SnNi₃Y₂Ge₄ (P-4m2, no. 115) by MACE-MPA-0 (machine-learned potential) -> ΔE_f -0.55 eV/atom
Mn3Al2Ge (Cmmm) by LDA (VWN) -> net magnetization 1.05 Bohr magnetons per atom
PtCoGeSi (Pmc2₁, no. 26), +5.4% shear strain between [001] and [100] by r²SCAN -> average nearest-neighbour interatomic distance 2.333 Å, shortest center-to-vertex distance in the Co coordination polyhedron 2.286 Å, largest Co–ligand distance in the first coordination shell 2.926 Å
PtCo₃Fe (P2₁/m, no. 11), +1.5% biaxial strain in the (001) plane by HISS -> calculated E_g 0.00 eV
Co₁₀Cu₂MoW₃ (P4/mmm, no. 123) by r²SCAN -> electronic density of states near the Fermi level (within about 0.4 eV) 0.700 states/eV per atom, spin polarization near the Fermi level -21.11 %, highest spin moment of any atom 1.610 μ_B
Ga2NP (Pmma) by r2SCAN+D3(BJ) -> ΔE_f -0.12 eV/atom
Nb₃Ta₄ (P6/mmm, no. 191), on the lattice of Ta4V3 by TPSS -> electronic density of states near the Fermi level (within about 0.2 eV) 0.790 states/eV per atom
Rh₃Te₂ (R32, no. 155) by PET-OMat-S (machine-learned potential) -> average volume per atom 20.5 Å³/atom [expt.: Rh3Te2 (Cmcm): volume 17.70 Å³/atom (diffraction)]
Ti3Ir2PdZnIn2 (Amm2) by MACE-MPA-0 (machine-learned potential) -> B_0 139 GPa
LaMnIn5 (P4/mmm), -0.5% biaxial strain in the (100) plane by PET-OMat-S (machine-learned potential) -> average volume per atom 25.3 Å³/atom
CoLu (Cmcm, no. 63) by PBEsol+DMFT -> maximum dynamically screened moment of a d shell in the paramagnetic state 0.237 μ_B, largest instantaneous d-electron local moment 1.442 μ_B, effective mass enhancement 1.401
MgS (P3m1, no. 156) by PET-OMat-S (machine-learned potential) -> average volume per atom 23.1 Å³/atom [expt.: MgS (Fm-3m): volume 17.61 Å³/atom (diffraction)]